First-principles data

Mg2GeZnO4 (R3m, no. 160) by PBE => volume 10.7 Å³ per atom
InAl2Sb3 (I-4m2) by r²SCAN => lowest optical phonon at the zone centre (negative if imaginary) 51.28 cm⁻¹
BST50 (BaSrTi2O6) (P4/mmm, no. 123), (001) plane strained biaxially by +1.5% by PET-OMat-S (machine-learned potential) => energy relative to the unstrained cell 5.489 meV/atom, mean in-plane stress, positive in tension 4.483 GPa
Ni4GeSi3 (Pm, no. 6), +2% [010] uniaxial strain, lateral dimensions fixed by PBEsol => density of states within about 0.2 eV of the Fermi level 0.271 states/eV per atom, energy relative to the unstrained cell 3.711 meV/atom, uniaxial stress, positive in tension 4.912 GPa
rock-salt zirconium nitride (Fm-3m, no. 225) by LDA => density of states within about 0.2 eV of the Fermi level 0.316 states/eV per atom, mean Fermi velocity 10.60 10⁵ m/s
Cu2AlInTe4 (I-4, no. 82) by PBEsol+D3(BJ) => hole mass (harmonic mean over directions) 0.143 m_e
LaLuAl2O6 (P4/mmm), at 3 GPa by PBEsol (remark: doubtful) => hole mass (harmonic mean over directions) 0.861 m_e
FePdNi (Imm2) by MACE-MPA-0 (machine-learned potential) (remark: without LO-TO splitting) => top optical phonon 209 cm⁻¹
AuSn (R-3m, no. 166) by PBEsol => energy of formation -0.15 eV per atom [expt.: AuSn (hexagonal, P63/mmc): formation enthalpy -30.5 kJ/mol (298 K)]
TiWCo6 (P4/mmm, no. 123), +2.25% (001) biaxial strain, out-of-plane dimension fixed by PBE => mean distance to the nearest neighbour 2.554 Å, shortest distance from Ti to its first shell of neighbours 2.574 Å, longest distance from Ti to its first shell of neighbours 2.586 Å
FeIrPdNi (Pmmm, no. 47) by MACE-MPA-0 (machine-learned potential) => shear modulus (Hill average) 96.93 GPa, Young's modulus (Hill average) 252.1 GPa, Poisson's ratio (Hill average) 0.300, longitudinal speed of sound in a polycrystal 5.149 km/s, transverse speed of sound in a polycrystal 2.752 km/s, elastic Debye temperature 385.3 K
CdZnTe2 (P3m1, no. 156), pressure: 1.5 GPa by PBE => volume 32.0 Å³ per atom
Sb2S3 (R-3m) by LDA => calculated band gap 0.00 eV [expt.: Sb2S3 (orthorhombic stibnite, Pnma): band gap 1.7 eV (single crystal, optical absorption)]
CoNi2Pd (P3m1) by EAM (force field) => volume 12.2 Å³ per atom
In2Al5BN8 (P3m1, no. 156), pressure: 3 GPa by PBE => volume 11.2 Å³ per atom
SnSi4C5 (P3m1, no. 156), +1.5% (11-20) biaxial strain, out-of-plane dimension fixed by PBE => energy relative to the unstrained cell 7.804 meV/atom, mean in-plane stress, positive in tension 6.982 GPa
TiPtSiGe (Pmn21, no. 31), +2% axial strain in the [100] direction by PBE => volume 16.2 Å³ per atom
SnTiO2 (R-3m, no. 166) by LDA => volume 15.2 Å³ per atom
Sc4AlN5 (R-3m, no. 166) by PET-OMat-S (machine-learned potential) => elastic constant C44 130.8 GPa, Poisson's ratio (Hill average) 0.216, longitudinal speed of sound in a polycrystal 9.558 km/s, transverse speed of sound in a polycrystal 5.749 km/s, elastic Debye temperature 853.4 K
In2GaAs3 (I-4m2, no. 119) by LDA => volume 25.6 Å³ per atom
2H-tungsten ditelluride by LDA => volume 23.9 Å³ per atom
AuAg2Sn3 (Fmm2), -1% uniaxial strain along [100] by PBEsol => volume 21.1 Å³ per atom
Ge2BiSb3Te8 (Pm, no. 6), shear strain of +6.75% between the [100] and [010] directions by HSE03 => calculated band gap 0.00 eV
CaCu5-type lanthanum pentanickel (P6/mmm, no. 191), (0001) plane strained biaxially by -0.8% by PET-OMat-S (machine-learned potential) => energy relative to the unstrained cell 1.351 meV/atom, mean in-plane stress, positive in tension -1.930 GPa
mercuric chloride (HgCl2) (P42/nmc, no. 137) by GW (G₀W₀@PBE) => calculated smallest direct gap 2.932 eV [expt.: HgCl2 (Pnma): band gap 4.4 eV]
magnesium hafnate (MgHfO3) (Pnma, no. 62) by MACE-MPA-0 (machine-learned potential) => lowest optical phonon at the zone centre (negative if imaginary) -112.4 cm⁻¹
In3Ga2P3As2 (R3m, no. 160), pressure: 3 GPa by SevenNet-0 (machine-learned potential) => lowest optical phonon at the zone centre (negative if imaginary) 34.15 cm⁻¹
In2NbSbO8 (Cm, no. 8) by r²SCAN => volume 14.2 Å³ per atom
MgZn7O8 (R3m, no. 160), (10-10) plane strained biaxially by -1% by PBE => mean electron mass 0.16 electron masses
In2SeS, freestanding sheet, +1% in-plane uniaxial strain perpendicular to the shortest lattice vector by PBEsol => ionization potential 6.15 eV
Ag6STeCl2 (C2, no. 5) by PBE => mean electron mass 0.13 electron masses
titanium aluminide (TiAl) (P4/nmm, no. 129), -0.5% axial strain in the [100] direction by MEAM (force field) => volume 16.8 Å³ per atom